DFT results

Q: What does GFN1-xTB (tight binding) give for ordered Ga₀.₇₅Al₀.₂₅As in Amm2 (P = 2 GPa) (remark: without LO-TO splitting)?
A: The highest optical phonon frequency at Γ is 335 cm⁻¹.

Task: estimate the GFN1-xTB (tight binding) result for 2H-Si₀.₅Ge₀.₅ ((112̄0) biaxial strain, ε = -2.4%) (remark: without LO-TO splitting).
Answer: highest optical phonon frequency at Γ 355 cm⁻¹
Measurements on Si0.5Ge0.5 (diamond-type random alloy, Fd-3m) find a highest zone-centre phonon of 490 cm⁻¹ (film, 300 K, Raman scattering).

Q: What does MACE-MPA-0+D3(BJ) (machine-learned potential) give for ordered Sn₀.₅Si₀.₅O₂ in I4₁md (remark: without LO-TO splitting)?
A: The highest optical phonon frequency at Γ is 866 cm⁻¹.

Q: What does r²SCAN give for ScTlSe2 in R-3m (remark: without LO-TO splitting)?
A: The highest optical phonon frequency at Γ is 266 cm⁻¹.

Q: What does GGA-PBEsol give for a sheet of hafnium disulphide (strained +3% along both in-plane axes) (remark: without LO-TO splitting)?
A: The highest optical phonon frequency at Γ is 313 cm⁻¹.

Task: estimate the Stillinger-Weber (force field) result for ordered HgS₀.₂₅Se₀.₂₅Te₀.₅ in Pm (remark: without LO-TO splitting).
Answer: highest optical phonon frequency at Γ 321 cm⁻¹

Task: estimate the rVV10 result for Ge2Y2Te5 in P-3m1 (-0.75% biaxial strain in the (0001) plane) (remark: without LO-TO splitting).
Answer: highest optical phonon frequency at Γ 185 cm⁻¹

Q: What does PBE+D3(BJ) give for In2NAs in Pmn21 (remark: without LO-TO splitting)?
A: The highest optical phonon frequency at Γ is 469 cm⁻¹.

Task: estimate the GGA-PBEsol result for ordered Cd₀.₅Hg₀.₅S in P4̄m2 (applied [110]–[001] shear of +2.25%) (remark: without LO-TO splitting).
Answer: highest optical phonon frequency at Γ 279 cm⁻¹

Task: estimate the GGA-PBEsol result for B2 nickel monoaluminide in Pm3̄m (remark: without LO-TO splitting).
Answer: highest optical phonon frequency at Γ 303 cm⁻¹

Task: estimate the PET-OMAD-S (machine-learned potential) result for Li₂TaVSe₆ in R3 (remark: without LO-TO splitting).
Answer: highest optical phonon frequency at Γ 334 cm⁻¹

Q: What does MS2 give for rock-salt InN in Fm-3m (remark: without LO-TO splitting)?
A: The highest optical phonon frequency at Γ is 269 cm⁻¹.
Measurements on InN (F-43m) find a highest zone-centre phonon of 457 cm⁻¹ (film, Raman scattering).

Task: estimate the PET-OMat-S+D3(BJ) (machine-learned potential) result for ordered Cd₀.₅Zn₀.₅Te in P3m1 (remark: without LO-TO splitting).
Answer: highest optical phonon frequency at Γ 177 cm⁻¹

Task: estimate the GGA-PBEsol result for rhombohedral BaTiO3 in R3m (-1.5% biaxial strain in the (0001) plane) (remark: without LO-TO splitting).
Answer: highest optical phonon frequency at Γ 528 cm⁻¹
Experimentally, unstrained BaTiO3 (R3m) has a highest zone-centre phonon of 522 cm⁻¹ (single crystal, Raman scattering).

Task: estimate the GGA-PBE result for SrZnOTe in Cmcm (remark: without LO-TO splitting).
Answer: highest optical phonon frequency at Γ 614 cm⁻¹

Q: What does GGA-PBE give for ordered InP₀.₅As₀.₅ in P4̄m2 (P = 2 GPa) (remark: without LO-TO splitting)?
A: The highest optical phonon frequency at Γ is 296 cm⁻¹.

Task: estimate the GGA-PBEsol result for ordered Hf₀.₅Zr₀.₅GeO₄ in I4̄ (remark: without LO-TO splitting).
Answer: highest optical phonon frequency at Γ 768 cm⁻¹

Q: What does rigid-ion Morse (force field) give for Ca₄ZnO₅ in I4/mmm (remark: without LO-TO splitting)?
A: The highest optical phonon frequency at Γ is 698 cm⁻¹.

Q: What does PET-OMAD-S (machine-learned potential) give for Pt2ZnSn in F-43m (at 8 GPa) (remark: without LO-TO splitting)?
A: The highest optical phonon frequency at Γ is 181 cm⁻¹.

Q: What does DFT-LDA give for tetragonal rutile stannic oxide ((110) biaxial strain, ε = +0.75%) (remark: without LO-TO splitting)?
A: The highest optical phonon frequency at Γ is 732 cm⁻¹.
Experiment gives unstrained SnO2 (rutile, P42/mnm) a highest zone-centre phonon of 779.2 cm⁻¹ (powder, Raman).

Q: What does MACE-MPA-0 (machine-learned potential) give for RbScTi₂O₆ in I4̄2m (remark: without LO-TO splitting)?
A: The highest optical phonon frequency at Γ is 749 cm⁻¹.

Task: estimate the GFN1-xTB (tight binding) result for ordered Si₀.₁₂₅Ge₀.₈₇₅ in P4̄3m ((111) biaxial strain, ε = +0.8%) (remark: without LO-TO splitting).
Answer: highest optical phonon frequency at Γ 303 cm⁻¹

Q: What does GGA-PBEsol give for RbYS₂ in R3̄m ((112̄0) biaxial strain, ε = -2%) (remark: without LO-TO splitting)?
A: The highest optical phonon frequency at Γ is 279 cm⁻¹.

Task: estimate the PET-OMat-S (machine-learned potential) result for AlAgCu2 in P-3m1 (remark: without LO-TO splitting).
Answer: highest optical phonon frequency at Γ 305 cm⁻¹